Q: What does HSE06 give for As$_{4}$BeCdGe$_{2}$ in Pc?
A: The calculated least direct gap is 1.20 eV and the calculated band gap with spin-orbit coupling is 0.93 eV.

Experimentally, Cu2GeS3 (Cc) has a band gap of 1.59 eV (exciton photoluminescence).
Task: estimate the HSE06 result for monoclinic copper germanium sulfide in Cc.
Answer: calculated least direct gap 1.24 eV and calculated band gap with spin-orbit coupling 1.24 eV

Q: What does HSE06 give for CrN$_{4}$SZn$_{4}$ in I-4?
A: The calculated least direct gap is 2.35 eV.

Task: estimate the HSE06 result for Mg2TeS in P-4m2.
Answer: calculated least direct gap 2.60 eV, density 3.11 g/cm³ and energy above competing phases 65 meV/atom

Task: estimate the HSEsol result for ScTh3N5 in P3m1.
Answer: calculated least direct gap 2.04 eV, calculated band gap with spin-orbit coupling 1.82 eV, density 9.20 g/cm³ and energy above competing phases 160 meV/atom

Q: What does HSE06 give for Cd4ZnTe2Se3 in R3m?
A: The calculated least direct gap is 0.99 eV and the calculated band gap with spin-orbit coupling is 0.70 eV.

Q: What does r2SCANh give for Li$_{24}$N$_{28}$Zr$_{15}$ in P3?
A: The calculated least direct gap is 2.55 eV, the calculated band gap with spin-orbit coupling is 2.16 eV, the density is 4.53 g/cm³ and the energy above competing phases is 32 meV/atom.

Task: estimate the HSE06 result for CsCu$_{2}$PaS$_{4}$ in C2/m.
Answer: calculated least direct gap 2.25 eV, calculated band gap with spin-orbit coupling 1.88 eV, density 4.93 g/cm³ and energy above competing phases -86 meV/atom

Q: What does HSE06 give for Na5TlCo2Hf2V6O24 in C2?
A: The calculated least direct gap is 3.64 eV.

Q: What does HSE06 give for Al$_{2}$GaSb$_{3}$ in Cc?
A: The calculated least direct gap is 1.58 eV and the calculated band gap with spin-orbit coupling is 1.36 eV.

Q: What does HSE06 give for Mg2Sn5Se12 in P2/m?
A: The calculated least direct gap is 1.18 eV.

Q: What does HSE06 give for BiHo$_{3}$S$_{6}$ in Ia-3 (remark: 4f levels left out)?
A: The calculated least direct gap is 2.65 eV.

Q: What does HSEsol give for tricalcium tungstate in P2$_{1}$/c?
A: The calculated least direct gap is 4.96 eV, the density is 5.30 g/cm³ and the energy above competing phases is 14 meV/atom.

As measured, ZnGa2O4 (Fd-3m) has a density of 6.08 g/cm³ (spinel, X-ray density).
Task: estimate the HSE06 result for zinc gallate spinel.
Answer: calculated least direct gap 4.60 eV, density 6.17 g/cm³ and energy above competing phases -51 meV/atom

Q: What does HSE06 give for As$_{3}$Bi$_{2}$O$_{12}$Sb$_{3}$ in Pc?
A: The calculated least direct gap is 4.20 eV.

Q: What does HSE06 give for thallium(I) tungstate in P2$_{1}$2$_{1}$2$_{1}$?
A: The calculated least direct gap is 4.26 eV.

Q: What does HSE06 give for Ba$_{2}$BeIn$_{2}$Se$_{6}$ in Cc?
A: The calculated least direct gap is 1.98 eV and the calculated band gap with spin-orbit coupling is 1.94 eV.

Q: What does HSE06 give for Cd$_{2}$MgO$_{3}$ in Immm?
A: The calculated least direct gap is 2.46 eV and the calculated band gap with spin-orbit coupling is 1.77 eV.

Task: estimate the HSE06 result for AlIrO$_{8}$Ta$_{2}$ in P2.
Answer: calculated least direct gap 3.00 eV, density 9.25 g/cm³ and energy above competing phases 72 meV/atom

Q: What does HSE06 give for sulvanite Cu3NbS4 in P-43m?
A: The calculated least direct gap is 3.12 eV.

Task: estimate the HSE06 result for Ge$_{3}$Si$_{5}$ in Pmma.
Answer: calculated least direct gap 0.76 eV and calculated band gap with spin-orbit coupling 0.70 eV

Task: estimate the r2SCAN+rVV10 result for Be2GeSiAs4 in Pc.
Answer: calculated least direct gap 1.21 eV

Task: estimate the HSE06 result for La3ZnAlO7 in P63.
Answer: calculated least direct gap 4.99 eV

Task: estimate the HSE06 result for Cs$_{2}$H$_{4}$Mg in I4/mmm.
Answer: calculated least direct gap 4.26 eV

Task: estimate the HSE06 result for MgCd2Te3 in Cmc21.
Answer: calculated least direct gap 2.20 eV

Task: estimate the r2SCAN+U result for Ca10NiCr9O36(O2)2 in F222.
Answer: calculated least direct gap 0.15 eV

Task: estimate the HSE06 result for O$_{8}$Sn$_{3}$Zr in P-42$_{1}$m.
Answer: calculated least direct gap 3.10 eV and calculated band gap with spin-orbit coupling 3.11 eV

Task: estimate the HSE06 result for KLi2VS4 in I-42m.
Answer: calculated least direct gap 2.33 eV

Task: estimate the r2SCAN+D4 result for vanadyl arsenate in P4/n.
Answer: calculated least direct gap 2.59 eV

Measurements on KNa2Sb (Fm-3m) find a band gap of 1.0 eV (cubic, p-type photocathode) and a band gap of 1.0 eV.
Q: What does HSE06 give for KNa$_{2}$Sb in Fm-3m?
A: The calculated least direct gap is 1.52 eV and the calculated band gap with spin-orbit coupling is 1.33 eV.

Experiment gives LaNbO4 (C2/c) an optical gap of 4.35 eV (from a fit that allows for excitons, at an unstated temperature, by diffuse reflectance, on a powder).
Task: estimate the HSE06 result for lanthanum niobate in P2$_{1}$/c.
Answer: calculated least direct gap 4.83 eV

Q: What does r²SCAN give for BaTiN2 in Pbca?
A: The calculated least direct gap is 2.33 eV.